Simulation summary

When Pt2ZnIn2Sn in P-4m2 is calculated with r2SCAN meta-GGA, the volume is 21 Å³ per atom.
We ran r2SCAN meta-GGA on KIO3 in Pnma and found that its volume is 19 Å³ per atom. In experiments on KIO3 (P1), the volume is 17.78 Å³/atom (diffraction).